Computed values

CuIrNi (I4mm), external pressure of 3 GPa by r2SCAN+rVV10 → DOS near EF (about ±0.2 eV) 1.224 states/eV per atom, average vF 2.759 10⁵ m/s
CsCl-type HfRu by PBEsol (remark: without LO-TO splitting) → highest phonon wavenumber at q = 0 (without LO–TO splitting) 172 cm-1
GeIn₂O₇Si (Cm), under biaxial strain of -1% in the (001) plane by HSE06@PBE → calculated lowest direct bandgap 4.437 eV
Pt5Se4 (P21/c), -1.5% biaxial strain in the (001) plane by r2SCAN → cell volume per atom 18.5 Å³/atom; vs measured: unstrained Pt5Se4 (P21/c): volume 18.35 Å³/atom (diffraction)
ordered WS₁.₅Se₀.₅, 2D sheet, -2% in-plane biaxial strain by HSE06 → calculated lowest direct bandgap 2.378 eV
cubic SrSnO3 (Pm-3m) by LDA → average electron effective mass 0.17 m0
ordered Al₀.₅In₀.₅GaO₃ (Cm), lattice parameters set to ScInGa₂O₆ values by PBEsol → mean nearest-neighbour (NN) spacing 1.921 Å, average distance from the Al site to its 6 nearest neighbors 2.011 Å
CdCuO₃Sn (Pmm2) by r2SCAN → DOS near EF (about ±0.4 eV) 0.188 states/eV per atom
WAsI (P-6m2), at 2 GPa by revPBE → DOS near EF (about ±0.2 eV) 0.717 states/eV per atom
AgNi (P6₃/mmc) by PBEsol → cell volume per atom 13.6 Å³/atom
In₆MoO₁₂ (R3̄) by PBEsol → direction-averaged hole mass mh (harmonic mean) 8.902 m0
Ba2PbTiO6 (Fm-3m), at 5 GPa by revPBE → calculated lowest direct bandgap 1.877 eV
ordered Ge₀.₇₅Si₀.₂₅O₂ (P2), (100)-plane biaxial strain: -2.25%, cell clamped out of plane by PBEsol → total energy per atom referenced to zero strain 19.22 meV per atom, mean in-plane normal stress in the tension-positive convention -15.58 GPa
Ni3PdIn2 (I4mm) by SevenNet-0 (machine-learned potential) → bulk modulus B0 113 GPa
SrCd (Pm-3m) by PBE → cell volume per atom 33.3 Å³/atom; vs measured: volume 32.07 Å³/atom (diffraction)
LiNbS3 (R3c) by PBE (remark: doubtful: the result may have an error that comes from the set-up or the analysis) → average electron effective mass 0.63 m0